DFT results

1. InGaAs2 [P3m1], +1.5% biaxial strain parallel to (11-20): mBJ computed band gap 0.37 eV; vs lab value: Ga0.5In0.5As (alloy, F-43m): band gap = 0.72 eV (polycrystal, 300 K, direct, n = 5e16 to 2.5e18 cm-3, photoconductivity)
2. MgSO4 [I-4]: GGA-PBEsol (remark: without LO-TO splitting) highest zone-center phonon 1111 cm⁻¹; vs lab value: MgSO4 (Pnma): highest zone-centre phonon = 1256 cm⁻¹ (powder, Raman spectroscopy)